DFT results

PBEsol+U gives Cu2O (Pn-3m) (+2% biaxial strain in the (110) plane) a volume of 12.4 Å³ per atom. Experiment gives unstrained Cu2O (Pn-3m) a volume of 12.96 Å³/atom (diffraction).

PBEsol+U predicts that LiAg3TiSeS3 (No. 160) has a volume of 22.9 Å³ per atom.

HSE06 hybrid DFT predicts that YScAg2 (Fm-3m) has a volume of 22.3 Å³ per atom.

r2SCAN meta-GGA predicts that lithium hexahydridoplatinate(IV) (No. 225) ((001)-plane biaxial strain: +2.4%) has a volume of 8.6 Å³ per atom.